First-principles data

[DFT (r2SCAN)] YAl₃N₄ (#65): calculated band gap = 2.2 eV
[rev-vdW-DF2] MgSn₂GeO₄ (#8), under an applied pressure of 0.5 GPa (remark: doubtful): hole mass (harmonic mean over directions) = 2.473 m_e
[DFT-PBE] Fe₄Co₃Pd (#123): density of states within about 0.2 eV of the Fermi level = 0.867 states/eV per atom, spin polarisation near the Fermi level = -66.21 %, largest spin moment on one atom = 2.816 μB
[DFT-PBEsol] ordered In₀.₃₇₅Al₀.₆₂₅N (#156), sheared by +1.5% between the [11̄00] and [0001] axes: mean distance to the nearest neighbour = 1.940 Å, shortest distance from Al to its first shell of neighbours = 1.872 Å, longest distance from Al to its first shell of neighbours = 1.966 Å
[SevenNet-l3i5 (machine-learned potential)] PbHfO₃ (#74): formation energy = -2.6 eV/atom
[PBE0@PBE] TlI, 2D sheet, isotropic in-plane strain of +1.5%: electron affinity = 2.0 eV
[DFT-PBE] Cu₉InSnSb (#99): density = 8.731 g/cm³, mean distance to the nearest neighbour = 2.736 Å, lattice constant a = 3.878 Å, lattice constant c = 11.73 Å, mean distance from the Cu site to its 12 nearest neighbours = 2.749 Å
[DFT-PBEsol] Al4HfTiC5 (R3m): density of states within about 0.4 eV of the Fermi level = 0.172 states/eV per atom
[PET-OMAD-S+D3(BJ) (machine-learned potential)] ordered Zr₀.₅Ti₀.₅Cl₄ (#3): volume = 24 Å³/atom
[DFT-PBEsol] CoAuAg₂ (#25), alternating spin-up and spin-down (100) planes: density of states within about 0.4 eV of the Fermi level = 1.027 states/eV per atom, largest spin moment on one atom = 1.688 μB, energy relative to the ferromagnetic start = 97.63 meV per Co atom
[r2SCAN+rVV10] Sr₂MnFeO₆ (#123), sheared by +1.5% between the [110] and [001] axes: magnetic moment = 0.7 μB/atom
[DFT-PBEsol] tetragonal Ba₂CoSi₂O₇, alternating spin-up and spin-down (100) planes: volume = 15 Å³/atom [experiment: Ba2CoSi2O7 (P-421m): volume = 14.85 Å³/atom (293 K, diffraction)]